DFT results

Formula, Space group, Case, Theory, Remark, Result, experimental value
Sr2GaBiO6, C2/m, on the lattice of Sr2AuBiO6, hybrid DFT (HSE06), -, calculated minimum direct band gap 1.943 eV, -
CsSiS3, #2, -, GLLB-SC, -, calculated minimum direct band gap 4.294 eV, -
CrCo2In, #139, -, DFT (r2SCAN), -, unit-cell parameter a 4.201 angstrom; c 5.938 angstrom; theoretical density 9.021 g/cm^3; mean nearest-neighbour (NN) spacing 2.572 angstrom; average distance between In and its 8 nearest neighbours 2.572 angstrom, -
Nb3W, #223, -, MN12-SX, -, calculated VBM–CBM gap 0.00 eV, -
half-Heusler NbIrGe, -, -, hybrid DFT (HSE06), -, electron band mass 0.26 m0, -
NbFeP, #216, -, hybrid DFT (HSE06), -, calculated minimum direct band gap 2.207 eV, -
ordered TaSb1.5As0.5, #1, -, SOGGA, doubtful: it includes the strain energy of another functional's geometry, excess enthalpy over a mechanical mixture of C2/m TaAs2 and C2/m TaSb2 7.189 meV per atom, -
FePt3, P4/mmm, -, rVV10, -, calculated VBM–CBM gap 0.00 eV, -
TaZr3Mo3Al, R3, -, DFT (PBEsol), -, volume 17.8 Å3/atom, -
BaNi, #194, -, DFT (PBEsol), -, lowest q = 0 optical phonon frequency ν_opt (minus sign if imaginary) 39.99 cm-1, -
MgGeAsP, #24, -, HSEsol, doubtful: it includes the strain energy of another functional's geometry, excess enthalpy over a mechanical mixture of I-42d MgGeP2 and I-42d MgGeAs2 4.454 meV per atom, -
CF5NS2, #2, at 4 GPa, r2SCAN+D3(BJ), -, maximum first-shell N–neighbour separation r_max 1.217 angstrom; dilatation ΔV/V -17.98 %, -
RbNa2LaI6, #146, -, DFT (r2SCAN), -, E_f -1.77 eV atom⁻¹, -
chalcopyrite ZnSiP2, I-42d, "+2% biaxial strain in the (100) plane, other dimensions held", MGGAC, -, calculated VBM–CBM gap 2.08 eV, "unstrained ZnSiP2 (I-42d): band gap 2.13 eV (77 K, pseudodirect, possibly indirect or defect-related; E perpendicular to c, absorption)"
ZnGeN2, I-42d, -, N12, -, volume 11.2 Å3/atom, ZnGeN2 (Pna21): volume 11.40 Å³/atom (diffraction)
Ge5Si2C, #35, at 4 GPa, DFT (r2SCAN), -, N(E) within ~0.2 eV of EF 0.046 states/eV per atom, -
ordered Rb0.5K0.5AgSe, #164, -, DFT (r2SCAN), -, E_f -0.82 eV atom⁻¹, -
TiPtCuAl, F-43m, -, DFT (PBEsol), -, volume 14.1 Å3/atom, -
In2PtAg, #123, -, DFT (r2SCAN), -, lowest q = 0 optical phonon frequency ν_opt (minus sign if imaginary) 58.47 cm-1, -
PbB2HfO6, #148, -, MACE-MPA-0 (machine-learned potential), -, elastic tensor component C44 34.56 GPa; isotropic Poisson ratio (VRH) 0.308; aggregate compressional wave velocity VP 5.011 km/s; S-wave velocity of the polycrystalline material 2.642 km/s; Debye temperature from elastic constants 377.6 K, -
IrPt7, #225, -, PET-MAD-S 1.6 (machine-learned potential), -, volume 15.2 Å3/atom, -
BeMg3SeS3, Cm, -, PBEsol+D3(BJ), doubtful, hole eff. mass (directional harmonic avg.) 0.679 m0, -
LaPd5P, #123, -, hybrid DFT (HSE06), -, volume 17.1 Å3/atom, -
FeRh2In, #123, -4.5% uniaxial strain along [100], hybrid DFT (HSE06), -, calculated VBM–CBM gap 0.00 eV, -
ordered Mg0.2Cd0.8Se0.6Te0.4, #160, -, DFT (r2SCAN), -, calculated VBM–CBM gap 0.81 eV, -
SnZrF6, #225, -, DFT (PBEsol), without LO-TO splitting, ω_max(Γ) 603 cm-1, -
NaAgC2, #123, -, MGGAC, -, hole eff. mass (directional harmonic avg.) 0.923 m0, -
Cu2InGaS4, I-4, "+1.5% uniaxial strain along [110], other dimensions held", PET-OMAD-S (machine-learned potential), -, lowest q = 0 optical phonon frequency ν_opt (minus sign if imaginary) 68.72 cm-1, -
Ta2ZrAsP2, #38, -, DFT (PBEsol), -, electrical resistivity at 300 K 65.0 μΩ cm, -
AlGaP2O8, C2, -, DFT (r2SCAN), -, volume 14.3 Å3/atom, -
anatase (TiO2), -, -2% biaxial strain in the (100) plane, DFT (PBEsol), without LO-TO splitting, ω_max(Γ) 666 cm-1, "unstrained TiO2 (anatase, I41/amd): highest zone-centre phonon 639 cm⁻¹ (powder, Raman)"
PdCu6Ge, #187, -, DFT (r2SCAN), -, E_f -0.05 eV atom⁻¹, -